DFT results

PtPbSeTe (Amm2) by DFT-HSE06 (remark: doubtful: it includes the strain energy of another functional's geometry) → ΔH_f -0.20 eV atom⁻¹
rhombohedral Na2InRhCl6 (R3, rhombohedral) by DFT-PBEsol → net spin moment 0.20 μB per atom
tetragonal K2CdO2 (I4/mmm, tetragonal) by PBEsol+D3 → lowest Γ-point phonon frequency excluding acoustic modes (imaginary reported as negative) 72.09 cm^-1
chalcopyrite CdSnAs2 (I-42d, tetragonal), -1% (100) biaxial strain by DFT-HSE06 → average volume per atom 28.0 Å3/atom
rhombohedral AcRhH6 (R-3m, rhombohedral), -1% (0001) biaxial strain by DFT-HSE06 → computed smallest direct gap 3.345 eV, energy difference ΔE with respect to the unstrained lattice 0.931 meV atom⁻¹, mean in-plane stress σ_∥ (positive = tensile) -1.509 GPa
cubic RbSrMg4 (F-43m, cubic) by DFT-r2SCAN → electron-phonon mass enhancement parameter λ 0.449, electron mean free path at 300 K 6.532 nm
tetragonal Li2CaOS (P4/mmm, tetragonal) by DFT-r2SCAN → average volume per atom 14.5 Å3/atom
triclinic Cd2Hg4TeS3Se2 (P1, triclinic) by Stillinger-Weber (force field) → transverse elastic wave velocity in the polycrystal 1.838 km s⁻¹, Debye temperature Θ_D from the average sound velocity 203.4 K
tetragonal Al2GeSe (I-42d, tetragonal), +3% (001) biaxial strain by DFT (LDA) → energy difference ΔE with respect to the unstrained lattice 11.16 meV atom⁻¹, mean in-plane stress σ_∥ (positive = tensile) 2.514 GPa
tetragonal LiO (P4_2/mnm, tetragonal), at p = 3 GPa by DFT-PBEsol → average volume per atom 9.1 Å3/atom [measured: LiO (P63/mmc) at ambient pressure: volume = 8.47 Å³/atom (diffraction)]
tetragonal LiAlI4 (I-4, tetragonal) by DFT-HSE06 → average volume per atom 43.6 Å3/atom
rhombohedral SnSi3 (R-3m, rhombohedral), -1.5% (0001) biaxial strain by DFT-r2SCAN → unit cell dimension a 3.986 Å, c-axis length 40.09 Å, crystal density 3.666 g/cm3, mean nearest-neighbour distance 2.403 Å, shortest center-to-vertex distance in the Si coordination polyhedron 2.343 Å, longest Si–X distance (X = first-shell neighbor) 2.601 Å
tetragonal CdYSn2 (P4/mmm, tetragonal) by DFT-PBEsol → lowest Γ-point phonon frequency excluding acoustic modes (imaginary reported as negative) 81.87 cm^-1
AlS (P63/mmc) by r2SCAN+rVV10 → average volume per atom 21.8 Å3/atom
tetragonal AgCuBi (I4mm, tetragonal) by DFT (LDA) → N(E) within ~0.2 eV of E_F 0.274 states/eV per atom, average band velocity magnitude at E_F 11.27 10⁵ m/s
NiCo2GeSi2 (P4mm), on the lattice of RuCo2GeSi2 by HISS → computed E_gap 0.00 eV